Calculated properties

| crystal | space group | system | expt. | functional | remark | result |
|---|---|---|---|---|---|---|
| K2HgO2 | No. 139 | - | - | DFT (PBEsol) | - | elastic modulus C33 100.7 GPa; elastic modulus C44 11.04 GPa; ν (Hill average) 0.289; polycrystalline longitudinal elastic wave velocity v_l 3.299 km s⁻¹; transverse elastic wave velocity in the polycrystal 1.796 km s⁻¹; Debye temperature Θ_D from the average sound velocity 215.7 K |
| hexagonal tungsten carbide | No. 187 | +2.4% uniaxial deformation along [0001] | unstrained WC (P-6m2): band gap = 0 eV (a metal, no gap) | r2SCAN meta-GGA | - | theoretical electronic band gap 0.0 eV |
| B1 cesium chloride | - | - | CsCl (Pm-3m): band gap = 8.3 eV | HSE06+D3(BJ) | - | theoretical electronic band gap 6.3 eV |
| ZrSnS4 | No. 82 | - | - | DFT (PBEsol) | doubtful | reciprocal of the direction-averaged inverse hole effective mass 1.037 mₑ |
| Mg2Sb | No. 225 | - | - | PET-MAD-S 1.6 (machine-learned potential) | - | lowest Γ-point phonon frequency excluding acoustic modes (imaginary reported as negative) 180.1 1/cm |
| metallic lead (Pb) | No. 225 | - | Poisson's ratio = 0.44 (fcc, 298 K), longitudinal speed of sound = 2160 m/s (293 K), transverse speed of sound = 700 m/s (rolled), Debye temperature = 88 K (fcc) | PET-OMAD-S (machine-learned potential) | - | ν (Hill average) 0.403; polycrystalline longitudinal elastic wave velocity v_l 2.084 km s⁻¹; transverse elastic wave velocity in the polycrystal 0.840 km s⁻¹; Debye temperature Θ_D from the average sound velocity 91.10 K |
| cubic cadmium sulphide | No. 216 | - | CdS (hexagonal, P63mc): bulk modulus = 59 GPa (293 K, polycrystal average from single-crystal data) | DFT (PBEsol) | - | compression modulus 61 GPa |
| Be4TeSe3 | No. 215 | - | - | rSCAN | - | atomic volume 18 Å³/atom |